Q: What does WC give for MnRuPdAl (F-43m) (remark: not the ground state)?
A: The theoretical E_g is 0.00 eV.

As measured, As2S3 (P21/c) has a volume of 23.14 Å³/atom (diffraction).
Q: What does LDA give for As2S3 (C2/m) (remark: doubtful: it relaxed to a cell whose proportions differ from the given one's by over 8%)?
A: The volume is 19.6 Å^3/atom.

Q: What does Stillinger-Weber (force field) give for CdZn3Se2Te2 (Cm) (+3.6% biaxial strain in the (001) plane, other dimensions held)?
A: The lowest optical phonon frequency at Γ (imaginary shown as negative) is 69.61 cm^-1.

Task: estimate the DD-RSH-CAM result for Mg6HfO8 (Fm-3m).
Answer: theoretical minimum direct band gap 8.177 eV

Q: What does PBEsol give for EuMn2As2 (P-3m1) (remark: not the ground state)?
A: The density of states within about 0.2 eV of the Fermi energy is 0.943 states/eV per atom, the spin polarization near the Fermi level is 35.66 % and the largest single-site spin moment (m_max) is 6.622 μB.

Q: What does rev-vdW-DF2 give for CaLa2SnN (P4/mmm) (remark: doubtful: it includes the strain energy of another functional's geometry)?
A: The heat of formation is -1.05 eV/atom.

Task: estimate the PET-OMat-S (machine-learned potential) result for La4GaPS2 (P2/m) (remark: without LO-TO splitting).
Answer: ω_max(Γ) 251 cm^-1

Q: What does PBEsol give for InGaPoSe2 (Cc)?
A: The heat of formation is -0.39 eV/atom.